Calculated properties

| Crystal | Space group | System | Theory | Remark | Result | lab value |
|---|---|---|---|---|---|---|
| C1 Cu1 N1 S1 | Pbca, orthorhombic | - | revTPSS | - | V/N 16.4 Å3/atom | volume = 16.53 Å³/atom (diffraction) |
| CoF2 | P42/mnm | - | r2SCAN meta-GGA | - | crystal cohesive energy 4.41 eV/atom | cohesive energy = 4.37 eV per atom (heats of formation) |
| brucite Mg(OH)2 | P-3m1 | - | DFT (PBEsol) | of the electrons alone, at long wavelengths | n 1.65; optical birefringence 0.0126 | refractive index = 1.58 (brucite, at 589 nm), size of the birefringence = 0.02 (brucite, at 589 nm, uniaxial positive) |
| B6 Eu1 | Pm-3m, cubic | - | r²SCAN+D4 | - | G_iso 118 GPa; polycrystalline elastic modulus E 285 GPa; isotropic Poisson's ratio 0.204; elastic modulus C11 463 GPa; elastic modulus C12 9.1 GPa; elastic modulus C13 9.1 GPa | C11 = 415 GPa (single crystal, 200 K, ultrasonic), C12 = 42 GPa (single crystal, 200 K, ultrasonic) |
| pyrope (Mg3Al2Si3O12) | - | - | r²SCANh | - | bulk elastic modulus 179 GPa | bulk modulus = 175 GPa (garnet, adiabatic) |
| hexagonal Laves phase LaOs2 | - | - | HSE06+D3 | - | heat of formation -0.03 eV/atom | - |
| γ-CuI | F-43m, cubic | - | PET-MAD, harmonic, on a structure that the potential relaxed and DFT didn't | - | long-wavelength transverse optical (TO) phonon frequency 135 cm⁻¹ | zone-centre TO phonon = 124 cm⁻¹ (zincblende) |
| Ag2 Ge1 S3 | Cmc2_1, orthorhombic | - | DFT (PBE) | - | V/N 23.0 Å3/atom | volume = 22.06 Å³/atom (diffraction) |
| B2 TmCd | - | - | OFR2 | - | elastic modulus C33 90.5 GPa; elastic modulus C44 51.3 GPa; elastic modulus C66 51.3 GPa | - |
| Ni2TiAl | Fm-3m | - | MS2 | - | a 5.841 Å | a = 5.872 Å (Cu2MnAl type) |
| Ca2 Mg1 O7 Si2 | P-42_1m, tetragonal | - | vdW-DF2 | - | bulk elastic modulus 88 GPa | bulk modulus = 93.5 GPa (powder, synchrotron X-ray diffraction) |
| A15 Cr3Ir | - | - | optB88-vdW | - | heat of formation -0.08 eV/atom | - |
| ulexite (NaCaB5O6(OH)6·5H2O) | - | - | r2SCAN meta-GGA | - | elastic modulus C33 66.5 GPa; elastic modulus C44 18.2 GPa; elastic modulus C66 13.1 GPa | - |
| Co2 O4 Zn1 | Fd-3m, cubic | - | vdW-DF-cx | - | a 8.063 Å | a = 8.047 Å (spinel) |
| Sn3 Y5 | P6_3/mcm, hexagonal | - | DFT (PBE) | - | V/N 28.7 Å3/atom | volume = 28.03 Å³/atom (diffraction) |
| Lu | P6_3/mmc, hexagonal | - | r2SCAN meta-GGA | - | elastic modulus C66 32.6 GPa | C66 = 28.5 GPa (hcp, single crystal, 147.4 K) |
| Ca5(BO3)3F | Cm | on the r2SCAN structure | r²SCAN0 | - | calculated band gap 7.10 eV | - |
| Al1 H1 Li1 O5 P1 | P-1, triclinic | - | r²SCANh | - | V/N 8.9 Å3/atom | volume = 8.90 Å³/atom (diffraction) |
| Cu2Sb | P4/nmm | - | HSE06 hybrid DFT | - | V/N 16.4 Å3/atom | volume = 16.28 Å³/atom (diffraction) |
| rhombohedral BiFeO3 | - | - | revPBE | - | Fe spin magnetic moment ms 3.53 Bohr magnetons | ordered moment = 3.9 μB (for Fe, give or take 0.2, including the spin that spreads onto neighbouring oxygen, at 5 K, by inelastic neutron scattering, on a single crystal) |
| Hf5Sn3 | P63/mcm | - | optB86b-vdW | - | a 8.382 Å; unit cell dimension c 5.678 Å | a = 8.366, c = 5.708 Å (powder X-ray diffraction) |
| bixbyite In2O3 | Ia-3, cubic | - | BEEF-vdW, with its ensemble's spread | - | heat of formation -1.58 eV/atom | formation enthalpy = -931.6 kJ/mol (298 K) |
| CsCl-type TlCl | - | r2SCAN+rVV10 optimized structure | HSE06 with spin-orbit coupling | - | calculated minimum direct band gap 2.56 eV | smallest direct gap = 3.42 eV |
| Ba2 Gd1 In1 Te5 | Cmc2_1, orthorhombic | - | r²SCAN+D3 | - | a 4.559 Å; b-axis lattice constant 20.286 Å; unit cell dimension c 14.196 Å | a = 4.501 Å (153 K, X-ray diffraction, on the paper's own axes) |
| Hf2InC MAX phase | - | - | rev-vdW-DF2 | - | a 3.310 Å; unit cell dimension c 14.761 Å | a = 3.3, c = 14.73 Å (MAX phase) |
| B20 CrSi | - | - | vdW-DF-cx | - | Cr spin magnetic moment ms 0.00 Bohr magnetons | - |
| NiAs-type PtPb | - | - | r²SCAN+rVV10 | - | a 4.294 Å; unit cell dimension c 5.496 Å | a = 4.26, c = 5.47 Å (diffraction) |
| rock-salt NaF | Fm-3m | - | optB86b-vdW | without LO-TO splitting | top zone-centre optical mode 248 cm⁻¹ | highest zone-centre phonon = 250.5 cm⁻¹ |
| D019 Sc3In | - | - | optB86b-vdW | - | Sc spin magnetic moment ms 0.33 Bohr magnetons | ordered moment = 0.051 μB (for Sc, magnetisation) |
| Ge3 La5 | P6_3/mcm, hexagonal | - | DFT (PBEsol) | - | La spin magnetic moment ms 0.00 Bohr magnetons | - |
| Cd2SnO4 | Pbam | - | r²SCAN+rVV10, corrected for spin-orbit coupling | - | heat of formation -1.61 eV/atom | - |
| Rh2 Sn1 V1 | I4/mmm, tetragonal | - | revPBE | - | a 4.110 Å; unit cell dimension c 7.412 Å | a = 4.062, c = 7.291 Å (diffraction) |